Calculated properties

crystal; symmetry; system; theory; remark; result; lab value
rock-salt GaTe; Fm-3m; B substituting for Te, 6.25% B; LDA; -; electronic density of states near the Fermi level (within about 0.4 eV) 0.354 states/eV per atom; -
SnZrGeSiO8; Pm; -; r²SCAN; -; "average distance from Sn to its 6 nearest neighbors 2.040 angstrom; average distance from Zr to its 6 nearest neighbors 2.076 angstrom"; -
SiN2(001) surface; Pa-3; 11.1 Å slab; rSCAN; -; "absorbed-to-incident intensity ratio I_abs/I0 at 589 nm (free-standing film) 0.000 %; absorbed-to-incident intensity ratio I_abs/I0 at 193 nm (free-standing film) 9.182 %"; -
SnTi3C(100) surface; P4/mbm; 11.8 Å slab; OFR2; -; vacuum work function 2.88 eV; -
Pt14VTa; P4/mmm; neutral vanadium-on-Pt antisite defect (site 5 of 5), 32-atom host supercell; PBEsol; -; "electronic density of states near the Fermi level (within about 0.4 eV) 0.876 states/eV per atom; spin polarization around the Fermi energy 3.73 %; largest on-site spin moment 0.278 μB"; -
Zn8Ta(100) surface; I4/mmm; 16.3 Å slab; MS-B86bl; -; electronic density of states near the Fermi level (within about 0.2 eV) 0.362 states/eV per atom; -
Ga6Hg3AgBa2; P-6m2; -; r²SCAN; -; atomic volume 23.4 Å3/atom; -
CuBa2LiP2; P-6m2; -; SevenNet-l3i5 (machine-learned potential); -; "Voigt–Reuss–Hill shear modulus 28.22 GPa; E_VRH 71.29 GPa; elastic stiffness c11 91.09 GPa; elastic stiffness c12 30.22 GPa; elastic stiffness c13 31.98 GPa; elastic stiffness c33 81.03 GPa"; -
Zn3Cd3S4Te2; P3m1; point defect Sb_Te (site 2 of 2), on 1 of 8 sublattice sites; r²SCAN; doubtful: the moment doesn't fit the electron count, so bands are partly filled on this k-mesh; "computed largest Eg near the Fermi energy 0.312 eV; computed highest occupied to lowest unoccupied eigenvalue gap 0.000 eV"; -
RhKSeS; C2/m; -; r²SCAN; doubtful; conduction-band effective mass 0.59 mₑ; -
ZnCd2S3(10-10) surface; P63mc; 3.5 Å slab; PBEsol; -; computed minimum direct band gap 2.052 eV; -
Ta2Mn2O7(110) surface; C2/m; 10.5 Å slab; r²SCAN; not the ground state; computed band gap 2.55 eV; -
SnZnSc; Pnma; point defect V_Sn^{0}, 24-atom host supercell; PBEsol; -; electronic density of states near the Fermi level (within about 0.4 eV) 0.570 states/eV per atom; -
Ru2Ti3(110) surface; P4/mmm; 6.5 Å slab; HSE12; -; electronic density of states near the Fermi level (within about 0.2 eV) 0.441 states/eV per atom; -
Cu3Au-type Pt3Cr; -; point defect Sb_Cr, on 1 of 8 sublattice sites; r²SCAN; doubtful; total spin moment ms of the cell 22.36 μB; -
elpasolite cesium sodium iron chloride; -; -; HSE06; -; computed band gap 3.12 eV; optical gap 2.1 eV (roughly, at room temperature, by optical absorption and photoluminescence, on a single crystal)